DFT results

According to r2SCAN+rVV10, orthorhombic FrTbZnSe₃ (No. 63) has a volume of 30 Å³ per atom.
According to r²SCAN, Ba3MgNp2O9 (P-3m1) has a volume of 15 Å³ per atom.
According to r²SCAN, monoclinic Ba₃SrCu (No. 11) has a volume of 50 Å³ per atom.
According to r²SCAN, ZrGe2 (Fddd) has a volume of 18 Å³ per atom. When ZrGe2 (Cmcm) is measured, the volume is 17.78 Å³/atom (diffraction).
According to r2SCAN+U, monoclinic K₄Cu₄OCl₁₀ (No. 15) has a volume of 25 Å³ per atom. Measurements on it find a volume of 24.91 Å³/atom (diffraction).
According to r²SCAN, Na2Ca3B5O8(SO4)2(OH)2Cl (C2/c) has a volume of 11 Å³ per atom. As measured, Na2Ca3B5O8(SO4)2(OH)2Cl (C2/c) has a volume of 11.37 Å³/atom (diffraction).
According to r²SCAN, BaAu6Ga (R-3m) has a volume of 23 Å³ per atom.
According to r2SCAN+rVV10, Rb2ScGaI6 (R-3) has a volume of 41 Å³ per atom.
At the r²SCAN level, tetragonal TiPt₈ (No. 139) shows a volume of 15 Å³ per atom. As measured, it has a volume of 14.96 Å³/atom (diffraction).
At the r²SCAN level, monoclinic Ca₂P₂O₇ (No. 12) shows a volume of 13 Å³ per atom. Measurements on Ca2P2O7 (P41) find a volume of 12.27 Å³/atom (diffraction).
According to r²SCAN, FeNiCu (P4/nmm) has a volume of 11 Å³ per atom.
According to r2SCAN+rVV10, Rb2BaO2 (P-3m1) has a volume of 24 Å³ per atom.
At the r²SCAN level, orthorhombic PdSiSe (No. 29) shows a volume of 18 Å³ per atom.
According to r²SCAN, LiGeF5 (C2/c) has a volume of 12 Å³ per atom.
According to r2SCAN+rVV10, monoclinic Rb₂SrCaBr₆ (No. 14) has a volume of 36 Å³ per atom.
At the r²SCAN level, tetragonal Mn₂NiIr₉ (No. 123) shows a volume of 14 Å³ per atom.
At the r²SCAN level, monoclinic Y₃Cr₂N₆ (No. 12) shows a volume of 12 Å³ per atom.
At the r²SCAN level, orthorhombic Y₂MgS₄ (No. 62) shows a volume of 25 Å³ per atom.
At the r²SCAN level, orthorhombic Sm₂Co₅B₂ (No. 63) shows a volume of 13 Å³ per atom.
According to r2SCAN+rVV10, orthorhombic BaPd₂Sb (No. 59) has a volume of 25 Å³ per atom.
At the r²SCAN level, tetragonal Ca₄PtAg (No. 123) shows a volume of 30 Å³ per atom.
At the r2SCAN+U level, BaMgMoF7 (P21/c) shows a volume of 14 Å³ per atom.
At the r2SCAN+rVV10 level, monoclinic Tl₃Er₂SbS₆ (No. 12) shows a volume of 25 Å³ per atom.
According to r²SCAN, rhombohedral Nb₃V₃Rh₂ (No. 155) has a volume of 15 Å³ per atom.